Simulation summary

Formula; Space group; System; Functional; Volume [Å³ per atom]; lab value
palmierite-type barium orthovanadate; -; under an applied pressure of 12 GPa; vdW-DF3-opt1; 14.0; Ba3V2O8 (R-3m) at ambient pressure: volume = 15.79 Å³/atom (diffraction)
Co₄Pt₂Ni₂AlSi₃; Fmm2; -; DFT (PBEsol); 13.0; -